rutile tin dioxide, ε_[001] = +1.5%, uniaxial | rigid-ion Morse (force field) (remark: without LO-TO splitting) | highest optical phonon frequency at Γ 854 cm^-1; vs experiment: unstrained SnO2 (rutile, P42/mnm): highest zone-centre phonon = 776 cm⁻¹ (B2g Raman)
InLiO (P4/mmm), pressurized to 2.5 GPa | PBEsol (remark: without LO-TO splitting) | highest optical phonon frequency at Γ 373 cm^-1
Ca₄Bi₂O (I4/mmm) | PBEsol (remark: without LO-TO splitting) | highest optical phonon frequency at Γ 313 cm^-1
Mg₂CdZnO₄ (P3m1), pressurized to 1.5 GPa | PBE+U (remark: without LO-TO splitting) | highest optical phonon frequency at Γ 613 cm^-1
gallium (Ga) (Cmce), under biaxial strain of +3.6% in the (100) plane, other dimensions fixed | PBEsol (remark: without LO-TO splitting) | highest optical phonon frequency at Γ 209 cm^-1; vs experiment: unstrained Ga (Cmce): highest zone-centre phonon = 246 cm⁻¹ (Raman scattering)
lithium tantalate (LiTaO₃) (Cmcm), -1% isotropic strain within the (100) plane | PBEsol (remark: without LO-TO splitting) | highest optical phonon frequency at Γ 884 cm^-1
Ba₃Ti₂PbO₉ (Cmmm) | MACE-MPA-0 (machine-learned potential) (remark: without LO-TO splitting) | highest optical phonon frequency at Γ 687 cm^-1
ordered Ta₀.₅Nb₀.₅P (P6̄m2) | r²SCAN+rVV10 (remark: without LO-TO splitting) | highest optical phonon frequency at Γ 403 cm^-1